We ran MS0 on cinnabar (mercury sulfide) (P3221) and found that its hole effective mass m_h* harmonically averaged over directions is 0.972 m0.
We ran rVV10 on C18H8N4Te2 (C2/m) (biaxially strained by +1% in the (001) plane) and found that its density of states within about 0.4 eV of the Fermi energy is 0.151 states/eV per atom, its strain energy is 0.232 meV atom⁻¹ and its avg. in-plane stress (+ = tension) is 0.329 GPa.
We ran GGA-PBEsol on BaScCuSe3 (Cmcm) (+3% uniaxial strain parallel to [100]) and found that its conduction-band effective mass is 0.70 m0.
When BNH5I (Cmc21) is calculated with HSE06+D3, the calculated energy gap is 5.46 eV.
When Si5Ge6C (P3m1) (-0.75% uniaxial strain parallel to [0001]) is calculated with PET-OMat-S (machine-learned potential), the volume is 20.3 Å³/atom.
When HfVSn2S8 (P3m1) is calculated with HSE12, the total magnetic moment per atom is 0.08 μB per atom.
We ran GFN1-xTB (tight binding) on α-gallium oxide (R-3c) ([11-20], [1-100] shear strain component = +6.75%) and found that its strain energy is 7.188 meV atom⁻¹ and its shear stress is 3.289 GPa.
We ran r2SCAN+D3(BJ)-ATM on C4H2N4S4 (C2/c) (at a pressure of 4.5 GPa) and found that its volume is 11.9 Å³/atom. As measured, C4H2N4S4 (C2/c) at ambient pressure has a volume of 15.05 Å³/atom (291 K, diffraction).
We ran r²SCAN on Ba2SrMgTe4 (P2/m) and found that its ΔH_f is -1.74 eV/atom.
When Zr2RhNiCu2In2 (P-4m2) is calculated with DFT-LDA (remark: doubtful: it includes the strain energy of another functional's geometry), the ΔH_f is -0.41 eV/atom.
When Hf2ZrVN4 (Pmmm) is calculated with HSE, the longitudinal wave velocity of the polycrystalline aggregate is 6.936 km/s, the S-wave velocity of the polycrystalline material is 4.114 km/s and the θ_D^el is 605.5 K.
When BaSiO3 (P212121) (+1.2% biaxial strain in the (001) plane) is calculated with PET-OMAD-S (machine-learned potential), the strain energy is 1.785 meV atom⁻¹ and the avg. in-plane stress (+ = tension) is 1.467 GPa.